PbZnP2 [I-42d, no. 122] by PBEsol (remark: without LO-TO splitting) → highest phonon wavenumber at q = 0 (without LO–TO splitting) 334 1/cm
monoclinic nitrogen(IV) oxide, pressurized to 2 GPa by r2SCAN+D3(BJ) → mean atomic volume 11 Å³/atom; vs experiment: NO2 (P21/c) at ambient pressure: volume 13.54 Å³/atom (228 K, diffraction)